Simulation summary

* Mo5Ru in C2/m, No. 12: HSE near-Fermi-level density of states (DOS, window half-width ≈ 0.2 eV) 0.575 states/eV per atom
* Na2ScCrSe4 in P2/m, spins parallel: AM05 cell volume per atom 21.8 Å3/atom
* UBiTe in P4/nmm, No. 129: rVV10 near-Fermi-level density of states (DOS, window half-width ≈ 0.2 eV) 1.314 states/eV per atom, degree of spin polarisation around EF 83.01 %, largest atomic spin magnetic moment 2.600 μ_B
* V3Se4Te2 in P-6m2, No. 187: rev-vdW-DF2 cell volume per atom 22.2 Å3/atom
* Li2RaGeSe4 in I-42m, No. 121, -1.6% [100] uniaxial strain: SOGGA cell volume per atom 25.5 Å3/atom
* In2Al3As3P2 in Imm2, No. 44: OFR2 directionally averaged hole effective mass (harmonic mean) 0.234 m0
* Pd6Ge2Si in P-62m, No. 189: GGA-PBEsol lowest optical phonon frequency at Γ (imaginary shown as negative) 65.02 cm⁻¹
* VHf2SSe5 in Cm, No. 8: MS-PBEl computed energy gap 0.00 eV
* Ag8Pb in I4/mmm: PET-OMat-S (machine-learned potential) stiffness matrix element C44 26.90 GPa, Poisson's ratio νH in the Hill approximation 0.396, vL (polycrystal) 3.067 km/s, transverse sound velocity vt of the polycrystalline aggregate 1.273 km/s, Debye temperature (elastic) 160.5 K
* SrCaZnP2 in Cmc2_1, No. 36, (001) biaxial strain, ε∥ = -3%, ε⊥ = 0: HLE17 computed energy gap 1.47 eV
* dhcp cobalt: MACE-MPA-0 (machine-learned potential) cell volume per atom 10.9 Å3/atom [measured: Co (Fm-3m): volume 11.17 Å³/atom (diffraction)]
* TiV3Pb2Ge2 in P3m1, No. 156: PET-OMat-S (machine-learned potential) stiffness matrix element C44 76.35 GPa, Poisson's ratio νH in the Hill approximation 0.335, vL (polycrystal) 3.924 km/s, transverse sound velocity vt of the polycrystalline aggregate 1.956 km/s, Debye temperature (elastic) 245.3 K